Compound, Space group, System, measured, Theory, Result
scandium sesquioxide, R-3c, -, Sc2O3 (Ia-3): volume = 11.92 Å³/atom (diffraction), GGA-PBE, volume 12 Å³ per atom
Fe2MoB4 (001) surface, Immm, t_film = 6.2 Å, -, CHGNet 0.3.0 (machine-learned potential), surface energy 1.1 J/m²
Ge9Sn, R3m, "neutral point defect V_Ge (site 6 of 9), supercell size: 30 atoms", -, GGA-PBEsol, density of states within about 0.4 eV of the Fermi level 0.230 states/eV per atom
AlGaNAs, P3m1, -, -, GGA-PBEsol, density of states within about 0.2 eV of the Fermi level 0.104 states/eV per atom
GaInSc3N5, Cm, "point defect Mg_Sc (site 3 of 3), 1 in every 9 substituted", -, GGA-PBEsol, lattice constant a 10.48 Å; lattice constant b 3.151 Å; lattice constant c 7.680 Å; mean distance from the doped site to its 6 nearest neighbours 2.245 Å; change in volume per atom -0.490 %
B2 CoFe, Pm-3m, "(110) surface, 7.9 Å film", "bulk CoFe (phase not stated): band gap = 0 eV (metallic, no gap)", GGA-PBE, computed band gap 0.0 eV
InGdN2 (11-20) surface, R-3m, t_film = 7.0 Å, -, GGA-PBE, largest spin moment on one atom 6.764 μB
Sb2STe2, P3m1, "neutral point defect V_Sb (site 5 of 6), 45-atom supercell, referenced to the pure elements", -, PBE+D3(BJ), defect formation energy 1.9 eV